Computed values

Calculations on CoGe [Pm-3m, No. 221] (lattice parameters set to RuGe values) with PBE yield a bulk modulus of 89 GPa.

With LDA, we obtain for δ′-Ti2N a density of states within about 0.2 eV of the Fermi level of 0.430 states/eV per atom.

Calculations on ordered SnSSe0.5Te0.5 [P3m1, No. 156] with PBE yield a density of states within about 0.2 eV of the Fermi level of 0.524 states/eV per atom.

With PBE, we obtain for Al2Hf5C3 [R-3m, No. 166] (+1% isotropic strain within the (0001) plane) a volume of 16 Å³ per atom.

With PET-OMAD-S (machine-learned potential), we obtain for NaCuTe [P4/nmm] a volume of 22 Å³ per atom. When NaCuTe (P4/nmm) is measured, the volume is 22.73 Å³/atom (diffraction).

Calculations on η-InCu2 [P6_3/mmc, No. 194] with vdW-DF-C09 yield a computed band gap of 0.0 eV.

With PBEsol, we obtain for SnFCl [P4/nmm, No. 129] a volume of 19 Å³ per atom. In experiments on SnFCl (Pnma), the volume is 22.59 Å³/atom (diffraction).

With r2SCAN, we obtain for tetragonal Cu2S (+1% strain along the [110] axis, no transverse cell relaxation) (remark: without LO-TO splitting) a top optical phonon of 317 cm⁻¹.

With HSE06@PBE, we obtain for ordered Ba0.5Sr0.5ZrO3 [Cmmm, No. 65] a computed band gap of 5.0 eV.

With PBE+D3(BJ), we obtain for AlBN2 [P-3m1, No. 164] a computed band gap of 2.1 eV.

With PBEsol, we obtain for Al4PbMgO8 [F-43m, No. 216] (remark: without LO-TO splitting) a top optical phonon of 802 cm⁻¹.

Calculations on NbVCN [P4/mmm, No. 123] (+2.4% isotropic strain within the (001) plane) with PBEsol yield a lattice constant a of 3.079 Å, a lattice constant c of 4.279 Å, a density of 6.954 g/cm³, a mean distance to the nearest neighbour of 2.140 Å, a shortest distance from V to its first shell of neighbours of 2.140 Å and a longest distance from V to its first shell of neighbours of 2.177 Å.